Compound, Symmetry, Case, Theory, Calculated band gap [eV], experimental value
Sc4RhPd2Ag, R-3m, -, HISS, 0.0, -
cubic Mg2YAg, No. 216, "(110) surface, 9.9 Å thick film", HSE, 0.0, -
orthorhombic ScInCrO6, No. 42, -, GW (G0W0@r²SCAN), 3.6, -
hexagonal YbZnSn, No. 186, "(10-10) surface, 8.0 Å thick film", GGA-PBEsol, 0.0, "bulk YbZnSn (P63mc): band gap 0 eV (metallic, no gap)"